When HfZrGe2O8 (space group C222) is calculated with SevenNet-l3i5 (machine-learned potential), the VRH shear modulus G is 52.68 GPa and the Hill-averaged Young's modulus is 142.8 GPa.
We ran PET-OMat-S (machine-learned potential) on Cr2CoGa (space group Fm-3m) and found that its VRH shear modulus G is 51.31 GPa, its Hill-averaged Young's modulus is 138.9 GPa, its elastic stiffness c11 is 176.3 GPa, its elastic stiffness c12 is 149.4 GPa, its elastic stiffness c44 is 114.5 GPa and its polycrystalline Poisson's ratio ν (Hill average) is 0.354.
We ran EAM (force field) on Co2Ag3Cu11 (space group P3m1) and found that its VRH shear modulus G is 28.15 GPa, its Hill-averaged Young's modulus is 78.43 GPa, its elastic stiffness c11 is 153.9 GPa, its elastic stiffness c12 is 110.5 GPa, its elastic stiffness c13 is 88.49 GPa and its elastic stiffness c33 is 225.7 GPa.
When Ca2AlTaO6 (space group P4/mmm) is calculated with MACE-MPA-0 (machine-learned potential), the VRH shear modulus G is 97.10 GPa, the Hill-averaged Young's modulus is 247.0 GPa, the elastic stiffness c11 is 369.2 GPa, the elastic stiffness c12 is 98.43 GPa, the elastic stiffness c13 is 102.9 GPa and the elastic stiffness c33 is 286.1 GPa.
When ordered GaP0.625As0.375 (space group Pm) is calculated with GFN1-xTB (tight binding), the VRH shear modulus G is 34.74 GPa and the Hill-averaged Young's modulus is 88.34 GPa.
We ran PET-OMAD-S (machine-learned potential) on NbSiC2 (space group P3m1) (P3m1 order with 38% unlike pairs) and found that its VRH shear modulus G is 68.33 GPa, its Hill-averaged Young's modulus is 183.5 GPa, its highest Γ-point phonon frequency of the simulation cell is 777.0 cm^-1, its total-energy difference E − E(ordered P63mc) is -28.10 meV per atom, its polycrystalline Poisson's ratio ν (Hill average) is 0.343 and its longitudinal sound speed in the polycrystalline material is 7.609 km/s.
When Hf5TiN6 (space group P2/m) is calculated with PET-OMat-S (machine-learned potential), the VRH shear modulus G is 139.7 GPa, the Hill-averaged Young's modulus is 353.2 GPa, the polycrystalline Poisson's ratio ν (Hill average) is 0.265, the longitudinal sound speed in the polycrystalline material is 5.915 km/s, the transverse wave speed cT in a polycrystalline solid is 3.346 km/s and the elastic Debye temperature θD is 492.8 K.
We ran DFT-LDA on germanium-I and found that its VRH shear modulus G is 50.66 GPa, its Hill-averaged Young's modulus is 122.6 GPa, its elastic stiffness c11 is 120.0 GPa, its elastic stiffness c12 is 45.76 GPa, its elastic stiffness c44 is 62.41 GPa and its polycrystalline Poisson's ratio ν (Hill average) is 0.210. As measured, it has a shear modulus of 52 GPa (diamond cubic, 300 K, square root of c44(c11-c12)/2 from single-crystal constants), a Young's modulus of 131.6 GPa (isotropic aggregate from single-crystal data), a C11 of 128.5 GPa (300 K), a C12 of 48.3 GPa (single crystal, 298 K), a C44 of 66.799 GPa (diamond, single crystal, 298 K) and a Poisson's ratio of 0.207 (isotropic average of measured elastic constants).
When fluorite-type Al2Au is calculated with PET-OMat-S (machine-learned potential), the VRH shear modulus G is 3.54 GPa, the Hill-averaged Young's modulus is 10.46 GPa, the elastic stiffness c11 is 80.99 GPa, the elastic stiffness c12 is 78.66 GPa, the elastic stiffness c44 is 7.11 GPa and the polycrystalline Poisson's ratio ν (Hill average) is 0.478.
When Cu3Au5 (space group I4/mmm) is calculated with EAM (force field), the VRH shear modulus G is 43.91 GPa, the Hill-averaged Young's modulus is 123.2 GPa, the elastic stiffness c11 is 281.9 GPa, the elastic stiffness c12 is 146.2 GPa, the elastic stiffness c13 is 201.8 GPa and the elastic stiffness c33 is 259.2 GPa.
We ran SevenNet-l3i5 (machine-learned potential) on Pb3ZrTi2O9 (space group P-3m1) and found that its VRH shear modulus G is 68.78 GPa, its Hill-averaged Young's modulus is 171.2 GPa, its elastic stiffness c11 is 220.2 GPa, its elastic stiffness c12 is 73.14 GPa, its elastic stiffness c13 is 60.59 GPa and its elastic stiffness c33 is 182.6 GPa.
We ran PBE+D3(BJ) on magnesium germanium nitride (MgGeN2) (space group R3m) and found that its VRH shear modulus G is 60.25 GPa, its Hill-averaged Young's modulus is 155.8 GPa, its elastic stiffness c11 is 227.5 GPa, its elastic stiffness c12 is 87.89 GPa and its elastic stiffness c13 is 51.16 GPa.
When diphosphorus triselenide (P2Se3) (space group P21/c) is calculated with SevenNet-0+D3(BJ) (machine-learned potential), the VRH shear modulus G is 6.67 GPa, the Hill-averaged Young's modulus is 17.89 GPa and the polycrystalline Poisson's ratio ν (Hill average) is 0.341.
When Hg8S7Se (space group P3m1) is calculated with Stillinger-Weber (force field), the VRH shear modulus G is 23.43 GPa, the Hill-averaged Young's modulus is 62.87 GPa, the elastic stiffness c11 is 99.32 GPa, the elastic stiffness c12 is 52.18 GPa, the elastic stiffness c13 is 47.18 GPa and the elastic stiffness c33 is 103.9 GPa.
When tetragonal magnesium hydride is calculated with PET-MAD-S 1.6 (machine-learned potential), the VRH shear modulus G is 35.29 GPa, the Hill-averaged Young's modulus is 86.17 GPa, the elastic stiffness c11 is 70.81 GPa, the elastic stiffness c12 is 39.06 GPa, the elastic stiffness c13 is 31.17 GPa and the elastic stiffness c33 is 129.2 GPa.
When B2 AlCo (space group Pm-3m) is calculated with MACE-MPA-0 (machine-learned potential), the VRH shear modulus G is 116.0 GPa, the Hill-averaged Young's modulus is 289.1 GPa, the elastic stiffness c11 is 307.1 GPa, the elastic stiffness c12 is 130.8 GPa, the elastic stiffness c44 is 139.5 GPa and the polycrystalline Poisson's ratio ν (Hill average) is 0.246. Experimentally, AlCo (Pm-3m) has a Young's modulus of 294 GPa (B2).